According to WC, the (110) surface of TiTaRu2 (space group P4/mmm) (8.7 Å film) (remark: doubtful: it includes the strain energy of another functional's geometry) has a surface energy γ of 2.64 J m⁻².

At the DFT (PBE) level, O5TiW(1 0 0) surface (space group Pmn21, no. 31) (slab thickness = 7.6 Å) shows an ionization potential (IP) of 6.92 eV.

According to rev-vdW-DF2, a sheet of Bi3Ge2SbTe8 (space group Pm, no. 6) (2-layer) (remark: doubtful) has an electron affinity of 4.38 eV.

At the r2SCAN+rVV10 level, a sheet of graphite (C) (space group P63/mmc) (2 layers) (remark: doubtful) shows a workfunction of 4.30 eV. Experiment gives C (graphene, P63/mmc) a work function of 4.34 eV (monolayer, film).

At the DFT (PBE) level, GeO4Sn(0 1 0) surface (space group P21/c, no. 14) (slab thickness = 9.9 Å) shows an electron affinity of 6.57 eV.

At the DFT (PBE) level, N3Sc2Y(10-10) surface (space group P-3m1, no. 164) (slab thickness = 8.5 Å) shows a surface energy γ of 2.85 J m⁻².

At the optB88-vdW level, a neutral vacant indium site (VIn) (site 2 of 2) in AlIn2O6Sc (space group R3, no. 146) (calculated in a cell of 40 atoms) shows a total spin moment m_s of the cell of 3 μB and a maximum site-projected spin moment of 0.452 μB.

At the r2SCAN meta-GGA level, a substitutional mercury impurity at the boron site (HgB) in AlAs3BGa (space group C2221, no. 20) (on 1 of 4 sublattice sites) (remark: doubtful: it includes the strain energy of another functional's geometry) shows a substitution energy of 1.05 eV.

At the SCAN level, the (110) surface of fluorite-type SrCl2 (space group Fm-3m) (7.3 Å film) shows an electron affinity of 1.20 eV.

According to HSE03, a sheet of V2F3Br3 has a net magnetization of 0.50 μB per atom.

According to r2SCAN meta-GGA, a neutral native copper interstitial (Cu_i) in Cu2Te2Tl (space group I4/mmm, no. 139) (25-site supercell, all Δμ = 0 relative to the elemental phases) has a formation energy E_f of 0.39 eV.

At the r2SCAN meta-GGA level, ClFTi (space group P63/mmc, no. 194) shows a density of states within about 0.2 eV of the Fermi energy of 0.578 states/eV per atom, a spin polarization near the Fermi level of 30.54 % and a maximum site-projected spin moment of 1.056 μB.

At the PET-OMAD-S (machine-learned potential) level, AgCl2Li (space group P4/mmm, no. 123) shows a lowest optical phonon frequency at Γ (imaginary shown as negative) of 43.61 cm^-1.

At the PBEsol+D3(BJ) level, Janus SnSSe (space group P3m1) shows a calculated maximum bandgap in the neighbourhood of the Fermi energy of 0.686 eV and a calculated energy separation between the highest filled and lowest empty states of 0.686 eV. In the lab, SnSSe (alloy, P-3m1) shows a band gap of 1.59 eV (nanostructure, diffuse reflectance).

At the rev-vdW-DF2 level, a sheet of I2Pb (space group Cmce, no. 64) (2-layer) shows a calculated band-gap energy of 2.34 eV. In the lab, I2Pb (R-3m) shows a band gap of 2.98 eV (film, 1 layer, scanning tunnelling spectroscopy).

At the MACE-MPA-0 (machine-learned potential) level, As2CdHfO8(1 0 0) surface (space group I-4m2, no. 119) (slab thickness = 10.3 Å) shows a surface energy γ of 0.35 J m⁻².

According to r2SCAN+rVV10, a sheet of Hf3ZrS2Se4Te2 (remark: doubtful: it includes the strain energy of another functional's geometry) has a ΔE_mix vs. isostructural 2D Hf2SSe2Te and 2D Zr2SSe2Te of -0.265 meV atom⁻¹.

According to r2SCAN meta-GGA, a sheet of BiSbTe3 (remark: doubtful) has an ionization potential (IP) of 5.30 eV.

At the DFT (PBE) level, a substitutional niobium impurity at the titanium site (NbTi) (site 1 of 2) in HfO8Ti2Zr (space group Imm2, no. 44) (on 1 of 6 sublattice sites) shows a lattice parameter a of 6.745 angstrom, a b lattice parameter of 6.784 angstrom, a length of lattice vector c of 6.251 angstrom, an avg. dopant–NN distance (6 neighbors) of 2.012 angstrom and a relative change in volume per atom of 1.137 %.

According to DFT (PBE), CdHgS2(11-20) surface (space group R3m, no. 160) (slab thickness = 8.4 Å) has an ionization potential (IP) of 5.83 eV.

According to DFT (PBEsol), hcp Sr(10-10) surface (slab thickness = 10.9 Å) has a calculated band-gap energy of 0.00 eV. Experiment gives bulk Sr (Fm-3m) a band gap of 0 eV (a metal, no gap).

At the PET-MAD-S 1.6+D3(BJ) (machine-learned potential) level, Ga2SeTe (space group R3m, no. 160) shows a mean atomic volume of 27.1 A^3/atom.

According to DFT (PBE), AlN2W (space group P3m1, no. 156) has a lowest optical phonon frequency at Γ (imaginary shown as negative) of 173.8 cm^-1.

According to SevenNet-l3i5 (machine-learned potential), B6Mg3Ni20 (space group Fm-3m, no. 225) has a formation energy from the elements of -0.32 eV/atom.